Simulation summary

- sinoite (N$_2$OSi$_2$): LAK elastic stiffness constant C$_{33}$ 378 GPa, elastic stiffness constant C$_{44}$ 152 GPa, elastic stiffness constant C$_{66}$ 81.8 GPa
- CsCl-type IrY: B3LYP lattice constant a 3.455 angstrom; vs observed: a = 3.4 Å
- kyawthuite (BiSbO4) [C2/c]: r²SCAN+D3 highest Γ phonon frequency (with NAC) 779 1/cm
- AlB2-type B$_2$Zr [P6/mmm, No. 191]: rev-vdW-DF2 average volume per atom 10 Å³ per atom; vs observed: volume 10.18 Å³/atom (diffraction)